Computed values

crystal	symmetry	system	functional	remark	result	lab value
cubic Cu3In	Pm-3m, #221	-	DFT-PBEsol	-	density of states within about 0.4 eV of the Fermi level 0.291 states/eV per atom	-
Ti2Cu3Ag3	P21/m	2 + 2 superlattice	DFT-PBEsol	-	density of states within about 0.4 eV of the Fermi level 0.664 states/eV per atom	-
orthorhombic Sc4Zn2SeS	Amm2, #38	periodic 1/1 multilayer	DFT-PBEsol	-	energy of formation -1.08 eV per atom	-
hexagonal Y2Co3Ru3Ni4	P6/mmm, #191	periodic 2/2 multilayer	DFT-r2SCAN	-	calculated band gap 0.00 eV	-
trigonal ReWTe4	P-3m1, #164	periodic 2/2 multilayer	DFT (LDA)	-	calculated band gap 0.00 eV	-
tetragonal PdCu3	I4/mmm, #139	-	DFT-PBEsol	-	energy of formation -0.08 eV per atom	-
tetragonal TiNb2Cd	P42/mmc, #131	-	DFT-r2SCAN	-	volume 18.2 Å³ per atom	-
orthorhombic CoSeS	Pmn21, #31	-	DFT-PBEsol	-	volume 15.0 Å³ per atom	-
rhombohedral In2S (indium(I) sulfide)	R-3m, #166	-	HISS	-	volume 24.9 Å³ per atom	-
A15 Mo3Ir	-	-	r2SCAN+SOC	-	density of states within about 0.4 eV of the Fermi level 1.049 states/eV per atom	-
tetragonal ScSF	P4/nmm, #129	-	DFT (LDA)	doubtful: it includes the strain energy of another functional's geometry	energy of formation -3.11 eV per atom	-
B2 cobalt aluminide	Pm-3m, #221	-	AM05	doubtful: the average over energy may be far from the value at the Fermi level itself, and can even change the other way	density of states within about 0.4 eV of the Fermi level 0.509 states/eV per atom	-
rhombohedral Mg4Co2Zn3Cd3	R-3m, #166	periodic 2/2 multilayer	MACE-MPA-0 (machine-learned potential)	-	energy of formation 0.00 eV per atom	-
tetragonal MgCdY6Al4	P4/mmm, #123	periodic 2/2 multilayer	HISS	-	calculated band gap 0.00 eV	-
monoclinic MnAlB	C2/m, #12	-	DFT-PBEsol	-	energy of formation -0.35 eV per atom	-
Ba2PtCuSb2	P-6m2	-	BLYP	-	density of states within about 0.4 eV of the Fermi level 0.438 states/eV per atom	-
monoclinic RuBC	P21/m, #11	periodic 2/2 multilayer	DFT-r2SCAN	-	energy of formation 0.33 eV per atom	-
orthorhombic BaSrZn4Bi4	Pmmn, #59	periodic 2/2 multilayer	DFT-r2SCAN	-	energy of formation -0.40 eV per atom	-
monoclinic Cs2NiRhS4	P2/m, #10	periodic 3/3 multilayer	r2SCAN+rVV10	-	net moment 0.12 μB per atom	-
trigonal SrCaAu2Bi2	P3m1, #156	periodic 2/2 multilayer	DFT-r2SCAN	-	energy of formation -0.80 eV per atom	-
tetragonal Li2Cd2Ag	P4/n, #85	periodic 2/2 multilayer	DFT-PBEsol	-	energy of formation -0.19 eV per atom	-
tetragonal TiCo3	I4/mmm, #139	-	EAM (force field)	-	volume 12.6 Å³ per atom	TiCo3 (Pm-3m): volume 11.38 Å³/atom (diffraction)
In2SeS	-	2D sheet	r2SCAN+rVV10	doubtful	electron affinity 4.24 eV	-
cubic LaAlO3	Pm-3m	-	DFT-PBEsol	-	calculated band gap 3.43 eV	LaAlO3 (R-3c): band gap 5.6 eV (single crystal, optical measurement)
monoclinic LiTlBr2Cl2	Cm, #8	periodic 1/1 multilayer	rev-vdW-DF2	-	density 4.671 g/cm³; mean distance to the nearest neighbour 2.591 Å; lattice constant a 13.55 Å; lattice constant b 3.968 Å; lattice constant c 6.573 Å; β of the conventional cell 117.2 °	-
tetragonal YGaGe2	P4/mmm, #123	-	DFT-HSE06	-	density of states within about 0.4 eV of the Fermi level 0.325 states/eV per atom; shear modulus (Hill average) 35.61 GPa; Young's modulus (Hill average) 92.62 GPa; elastic constant C11 115.6 GPa; elastic constant C12 56.23 GPa; elastic constant C13 61.37 GPa	-
tetragonal VFePt2	P4/mmm, #123	-	DFT (LDA)	doubtful	density of states within about 0.4 eV of the Fermi level 0.880 states/eV per atom; spin polarisation near the Fermi level -60.02 %; largest spin moment on one atom 1.960 μB; magnetocrystalline anisotropy (positive for an easy axis) 0.163 meV/atom; magnetocrystalline anisotropy per volume (positive for an easy axis) 1.999 MJ/m³; orbital moment of the most magnetic element 0.079 μB	-
1T-LiTiS2	P-3m1	-	mBEEF	-	density of states within about 0.4 eV of the Fermi level 0.504 states/eV per atom	-
tetragonal MgZnC	P4/nmm, #129	periodic 3/3 multilayer	DFT-HSE06	-	density 4.565 g/cm³; mean distance to the nearest neighbour 2.286 Å; lattice constant a 3.746 Å; lattice constant c 15.82 Å; mean distance from Mg to its 4 nearest neighbours 2.302 Å; mean distance from Zn to its 4 nearest neighbours 2.279 Å	-
trigonal V2Cr2GaSnC2	P3m1, #156	periodic 1/1 multilayer	DFT-PBEsol	-	density 7.252 g/cm³; mean distance to the nearest neighbour 2.168 Å; lattice constant a 2.964 Å; lattice constant c 12.59 Å; mean distance from Ga to its 12 nearest neighbours 2.806 Å; mean distance from Sn to its 12 nearest neighbours 2.889 Å	-
tetragonal NbMoWAl	P4/mmm, #123	periodic 1/1 multilayer	DFT (LDA)	-	density of states within about 0.4 eV of the Fermi level 0.867 states/eV per atom	-
monoclinic PbSnTeSe	Pc, #7	periodic 2/2 multilayer	DFT-r2SCAN	-	calculated band gap 0.61 eV	-